DFT results

Formula  Method  Empirically estimated Vickers hardness [GPa]  Speed of sound (longitudinal, polycrystalline) [km/s]  Transverse elastic wave velocity in the polycrystal [km/s]  Debye temperature from elastic constants [K]  experiment
Ge  PBEsol  7.183  4.973  3.000  348.2  Knoop hardness = 7.65 GPa, longitudinal speed of sound = 5400 m/s (low frequency), transverse speed of sound = 3.1 km/s (293 K), Debye temperature = 373 K (calorimetric)